Calculated properties

revPBE predicts that TlBiI4 (Cmmm, no. 65) has a hole mass (harmonic mean over directions) of 0.423 m_e.
DFT-PBEsol gives Ga5AlP4As2 (P3m1) (+1.6% uniaxial strain along [11-20]) (remark: doubtful: the result may have an error that comes from the set-up or the analysis) an electron effective mass of 0.21 electron masses.
rev-vdW-DF2 gives PbGeS2 (Pmc21) (-1.5% uniaxial strain along [100]) a computed smallest direct gap of 1.267 eV.
DFT-r2SCAN gives LiAlO2 (P41212) a formation energy of -2.96 eV per atom. In the lab, LiAlO2 (P41212) shows a formation enthalpy of -1188 kJ/mol (298.15 K, isoperibol solution calorimetry).
DFT-PBEsol predicts that InB5P6 (Cm, no. 8) has a computed band gap of 0.00 eV.
DFT-PBE gives Al3NP2 (P3m1) (+3% biaxial strain in the (0001) plane) a strain normal to the (0001) plane of -1.387 %.
LAK predicts that Pb3HfTi2O9 (Cmmm) (remark: doubtful) has an electron effective mass of 0.82 electron masses.
DFT-PBE predicts that Ga2AlAs2Sb (I-4m2) (+1% biaxial strain in the (001) plane) has a lowest optical phonon at the zone centre (negative if imaginary) of 58.68 cm⁻¹.